[HSE06@PBE] KYS2 (space group R-3m, no. 166): calculated band gap = 3.4 eV; vs experiment: KYS2 (R-3m): band gap 4.01 eV (doped, band edge in photoluminescence excitation)
[SevenNet-0 (machine-learned potential)] Sn2GeSi (space group P3m1, no. 156): volume = 29 Å³/atom
[GW (G0W0@PBE)] lithium zirconium nitride (space group P-3m1, no. 164), +3% uniaxial strain along [11-20], other dimensions held: calculated smallest direct gap = 3.348 eV
[LAK] ZrHfInC (space group P-6m2, no. 187) (remark: doubtful: it includes the strain energy of another functional's geometry): energy of formation = -0.8 eV/atom
[PBEsol] hexagonal indium mononitride, -0.5% biaxial strain in the (11-20) plane: strain normal to the (11-20) plane = 0.469 %
[LDA] TiGe (space group P63/mmc, no. 194): volume = 20 Å³/atom
[rev-vdW-DF2] TaMoSe2Te2 (space group P3m1): lattice constant a = 3.489 Å, lattice constant c = 13.51 Å, density = 8.043 g/cm³, mean distance to the nearest neighbour = 2.642 Å, shortest distance from Te to its first shell of neighbours = 2.735 Å, longest distance from Te to its first shell of neighbours = 2.794 Å
[MEAM (force field)] platinum (space group Fm-3m, no. 225), -0.5% biaxial strain in the (001) plane: volume = 15 Å³/atom; vs experiment: unstrained Pt (Fm-3m): volume 15.08 Å³/atom (diffraction)
[PET-OMat-S (machine-learned potential)] TaNbC (space group P21/m, no. 11): volume = 14 Å³/atom
[PET-MAD-S 1.6 (machine-learned potential)] MgZn4S4Se (space group R3m, no. 160): lowest optical phonon at the zone centre (negative if imaginary) = 41.97 cm⁻¹
[PBEsol] SrYPd4C4 (space group F222): volume = 14 Å³/atom
[vdW-DF-cx] Pb2GeSn (space group P-4m2, no. 115): lowest optical phonon at the zone centre (negative if imaginary) = 18.45 cm⁻¹
[PBEsol] K5SnAs3 (space group P21/c, no. 14), +0.5% biaxial strain in the (001) plane: mean electron mass = 0.13 m_e
[PBE] lanthanum platinum bismuthide (space group F-43m, no. 216), on the lattice of LuPtBi: lowest optical phonon at the zone centre (negative if imaginary) = 121.0 cm⁻¹
[PBEsol] Sc2AlN3 (space group Immm, no. 71): energy relative to the C2/m order with 44% unlike pairs = 16.65 meV/atom
[PBE] zinc blende ZnTe, +2% biaxial strain in the (111) plane (remark: doubtful): static permittivity = 13; vs experiment: unstrained ZnTe (cubic, F-43m): static permittivity 10.4 (300 K)